When trigonal PtSeS [P3m1, No. 156] (-1.5% biaxial strain in the (0001) plane) is calculated with r²SCAN+D3(BJ), the a is 3.580 Å, the c is 16.11 Å, the calculated density is 8.529 g cm⁻³, the mean distance to the closest neighbouring atom is 2.435 Å, the minimum distance from S to its nearest neighbors is 2.393 Å and the longest center-to-vertex distance in the S coordination polyhedron is 2.402 Å.

We ran DFT-PBE on a freestanding sheet of gallium selenide (GaSe) and found that its hole effective mass mh* harmonically averaged over directions is 3.162 m_e.

We ran DFT-r2SCAN on a sheet of P and found that its electron affinity χ is 4.10 eV.

We ran GW (G0W0@PBE) on β-cristobalite SiO2 [I-42d, No. 122] (-0.5% biaxial strain in the (001) plane) and found that its calculated lowest direct band-gap energy E_dir is 8.872 eV. In experiments on unstrained SiO2 (P42/mnm), the optical gap is 8.75 eV (single crystal, 290 K, optical absorption threshold).

We ran Stillinger-Weber (force field) on trigonal cadmium zinc sulfide (CdZnS2) [P3m1, No. 156] (-3.6% uniaxial strain along [0001]) and found that its E(ε) − E(0) is 11.04 meV per atom and its uniaxial stress (+ tensile, − compressive) is -4.532 GPa.

We ran DFT-r2SCAN on Pb5Se2Te3 [C2/m] (remark: doubtful) and found that its hole effective mass mh* harmonically averaged over directions is 0.114 m_e.

We ran HSE06@PBE on rhombohedral Ga2SeS [R3m, No. 160] and found that its calculated band gap is 1.88 eV.

When CsCuI3 [P63/mmc] (on the lattice of CsMnI3) is calculated with DFT-HSE06, the calculated band gap is 0.00 eV.

When scheelite-type KRuO4 is calculated with DFT-PBEsol, the a is 5.628 Å, the c is 12.58 Å, the calculated density is 3.404 g cm⁻³, the mean distance to the closest neighbouring atom is 1.900 Å, the minimum distance from Ru to its nearest neighbors is 1.729 Å and the longest center-to-vertex distance in the Ru coordination polyhedron is 1.729 Å. In experiments on KRuO4 (I41/a), a = 5.605, c = 12.76 Å (3.5 K, neutron powder diffraction) and the density is 3.32 g/cm³.

When orthorhombic barium copper fluoride (BaCuF4) [Cmc21, No. 36] (+1.5% biaxial strain in the (001) plane) is calculated with DFT-PBE, the longest center-to-vertex distance in the Cu coordination polyhedron is 2.183 Å and the out-of-plane strain ε⊥ for the (001) orientation is -1.780 %.

When Na2Mg2CS [P4mm] is calculated with PET-MAD-S 1.6 (machine-learned potential), the lowest q = 0 optical phonon frequency ν_opt (minus sign if imaginary) is 68.95 1/cm.

When orthorhombic Pt3Ga3BC [Amm2, No. 38] is calculated with PET-OMat-S (machine-learned potential) (remark: without LO-TO splitting), the highest phonon wavenumber at q = 0 (without LO–TO splitting) is 532 1/cm.

When NbAs [I41md] is calculated with DFT-r2SCAN, the elastic constant C44 is 90.10 GPa, the ν (Hill average) is 0.266, the isotropic aggregate VP is 6.130 km/s, the transverse elastic wave velocity in the polycrystal is 3.460 km/s and the ΘD (elastic) is 440.6 K. As measured, it has a Debye temperature of 450 K (Weyl semimetal phase, single crystal, calorimetric, thermal relaxation calorimetry).

We ran GLLB-SC on monoclinic PbGe2SiTe5 [Cm, No. 8] (remark: doubtful: the gap is so narrow that the bands may be inverted) and found that its hole effective mass mh* harmonically averaged over directions is 0.207 m_e.

We ran PET-OMat-S (machine-learned potential) on Cr4TiVC4 [C2/m] and found that its lowest q = 0 optical phonon frequency ν_opt (minus sign if imaginary) is 121.4 1/cm.

When hexagonal WO3 [P6/mmm] (-1% uniaxial strain along [11-20]) is calculated with DFT-PBE (remark: doubtful), the hole effective mass mh* harmonically averaged over directions is 1.914 m_e.

When tetragonal Ni-Ag-Cu-Sn compound Ni4AgCuSn2 [P4/mmm, No. 123] is calculated with DFT-PBE, the calculated band gap is 0.00 eV.

When CdGeSb2Te5 [P3m1] is calculated with rev-vdW-DF2, the a is 4.320 Å, the c is 16.88 Å, the calculated density is 6.491 g cm⁻³, the mean distance to the closest neighbouring atom is 3.016 Å, the minimum distance from Cd to its nearest neighbors is 3.026 Å and the longest center-to-vertex distance in the Cd coordination polyhedron is 3.037 Å.

We ran DFT-PBEsol on cubic platinum silicide (PtSi) [F-43m, No. 216] and found that its V/N is 19.4 Å3/atom. In the lab, PtSi (Pnma) shows a volume of 14.79 Å³/atom (diffraction).

We ran HSE06@PBE on a freestanding sheet of lead bromide (PbBr2) (+4.8% biaxial strain in its plane) and found that its calculated lowest direct band-gap energy E_dir is 4.081 eV.

When trigonal Ga6N5P [P3m1, No. 156] is calculated with DFT-PBEsol, the bulk modulus K is 156 GPa.

When trigonal lanthanum yttrium oxide (LaYO3) [P3m1, No. 156] (-1.5% uniaxial strain along [1-100]) is calculated with PBE0, the calculated lowest direct band-gap energy E_dir is 6.762 eV.

We ran SevenNet-l3i5 (machine-learned potential) on tetragonal KNa2AsO4 [I-42m, No. 121] (remark: without LO-TO splitting) and found that its highest phonon wavenumber at q = 0 (without LO–TO splitting) is 755 1/cm.

When tetragonal ZrSi4Ge5 [I-4m2, No. 119] is calculated with PET-OMAD-S (machine-learned potential), the V/N is 22.5 Å3/atom.

We ran DFT-PBEsol on TaW2CN2 [P3m1] and found that its V/N is 10.4 Å3/atom.

When orthorhombic barium zirconium telluride (BaZrTe6) [Amm2, No. 38] is calculated with DFT-PBE, the electronic DOS in a window of about ±0.2 eV centered on the Fermi energy is 0.401 states/eV per atom.

When SnGeSi6 [R3m] is calculated with DFT-PBEsol, the a is 7.919 Å, the c is 9.674 Å, the calculated density is 3.412 g cm⁻³ and the mean distance to the closest neighbouring atom is 2.402 Å.

When ZrTaNb4N6 [P3m1] (at 20 GPa) is calculated with rSCAN, the electronic DOS in a window of about ±0.4 eV centered on the Fermi energy is 0.405 states/eV per atom.

We ran MACE-MPA-0 (machine-learned potential) on hexagonal Pt2Ni2GeSi [P-6m2, No. 187] and found that its heat of formation is -0.37 eV atom⁻¹.

When a freestanding sheet of BiSbSeTe2 is calculated with DFT-r2SCAN, the electron affinity χ is 4.46 eV.

We ran PBE0@PBE on willemite-II Si3N4 [I-43d, No. 220] (-1.5% biaxial strain in the (111) plane) and found that its calculated band gap is 6.22 eV. Experimentally, unstrained Si3N4 (amorphous) has a band gap of 5.0 eV (298 K).

We ran HSEsol on pyrite-type RuSe2 (at 6 GPa) and found that its calculated lowest direct band-gap energy E_dir is 1.376 eV.